{"formula": "trigonal AlSbO4", "sg": "#152", "xc": "revTPSS", "calculated lowest direct bandgap [eV]": 2.904}
{"formula": "GeHfO4", "sg": "Cmmm", "xc": "GW (G0W0@PBE)", "calculated lowest direct bandgap [eV]": 3.061}
{"formula": "monoclinic ordered Sn0.125Si0.875C", "sg": "#8", "case": "at a pressure of 9 GPa", "xc": "r²SCAN", "calculated lowest direct bandgap [eV]": 1.980}
{"formula": "W4SSe7", "sg": "Pm", "case": "+3.6% shear strain between [010] and [001]", "xc": "GW (G0W0@PBE)", "calculated lowest direct bandgap [eV]": 1.444}
{"formula": "tetragonal NaBrF", "sg": "#139", "xc": "rSCAN", "calculated lowest direct bandgap [eV]": 1.356}
{"formula": "tetragonal LuTaO4", "sg": "#115", "xc": "GGA-PBE", "calculated lowest direct bandgap [eV]": 2.767}
{"formula": "SnGe3O8", "sg": "C2", "case": "on the lattice of SnSi3O8", "xc": "r2SCAN+rVV10", "calculated lowest direct bandgap [eV]": 3.326}
{"formula": "trigonal InGa5N6", "sg": "#157", "case": "+2% equibiaxial strain in (10-10)", "xc": "RPBE", "calculated lowest direct bandgap [eV]": 1.274}
{"formula": "orthorhombic FeTeSe", "sg": "#31", "case": "ε_[010] = +0.75%, uniaxial", "xc": "GGA-PBEsol", "remark": "doubtful: the gap is so narrow that the bands may be crossed or inverted", "calculated lowest direct bandgap [eV]": 0.520}
{"formula": "orthorhombic ordered Sn0.25Si0.75O2", "sg": "#71", "case": "-1% equibiaxial strain in (001)", "xc": "GGA-PBE", "calculated lowest direct bandgap [eV]": 3.507}
{"formula": "orthorhombic tridymite (SiO2)", "sg": "#20", "case": "ε_[100] = -1.2%, uniaxial", "xc": "HSE06@PBE", "calculated lowest direct bandgap [eV]": 7.380, "expt.": "unstrained SiO2 (P42/mnm): optical gap = 8.75 eV (single crystal, 290 K, optical absorption threshold)"}
{"formula": "GaAl2N3", "sg": "P3m1", "xc": "PBE0@PBE", "calculated lowest direct bandgap [eV]": 4.738, "expt.": "GaAl2N3 (alloy, P63mc): band gap = 4.87 eV (film, optical transmittance and reflectance)"}